Computed values

NaLiAu in Fmmm by r2SCAN -> ΔEf -0.34 eV atom⁻¹
BaIr2P2 in I4/mmm by optB86b-vdW -> ΔEf -0.87 eV atom⁻¹
TiNbC in Cmmm by r2SCAN -> ΔEf -0.65 eV atom⁻¹
wolframite NiWO4 by r²SCAN+rVV10 -> ΔEf -2.03 eV atom⁻¹; vs experiment: formation enthalpy = -1127 kJ/mol